Computed values

Compound, Symmetry, Case, Functional, Calculated smallest direct gap [eV], lab value
Ga3In3S2Se4, #8, "isolated sheet, 1 layer", PBEsol+D3(BJ), 1.809, -
tetragonal scheelite bismuth vanadate(001) slab, #88, 8.7 Å film, HSE03, 2.912, -
zinc metastannate(001) slab, #12, 7.7 Å film, HSE06@PBE, 3.197, "bulk ZnSnO3 (R-3): optical gap 3.7 eV (at an unstated temperature, by optical absorption)"
PbCdS2 (lead cadmium sulfide), #166, -, PBE0@PBE, 2.220, -
epsilon-gallium telluride, -, "isolated sheet, 3 layers", HSE06@PBE, 1.573, "GaTe (P63/mmc): smallest direct gap 1.45 eV (film, optical transmission)"
Cs2FI(11-20) slab, #166, 7.2 Å film, HSE06@PBE, 4.176, -
MoSeTe, #164, -, HSE06@PBE, 1.729, -
rutile germanium dioxide(100) slab, #136, 8.8 Å film, RPBE, 2.504, "bulk GeO2 (rutile, P42/mnm): optical gap 5.35 eV (direct-allowed transition)"
Ge3Si, P63mc, "(10-10) surface, 13.7 Å film, hydrogen-capped", HSE06@PBE, 1.249, -
ordered Ga0.5Al0.5N, #26, -, PBE0@PBE, 5.022, -
AgScP2S6, #163, "isolated sheet, 2 layers", r2SCAN+D3(BJ), 2.248, -
ordered Ba0.5Sr0.5Hf0.5Zr0.5O3(100) slab, #82, 8.8 Å film, revTPSS, 3.885, -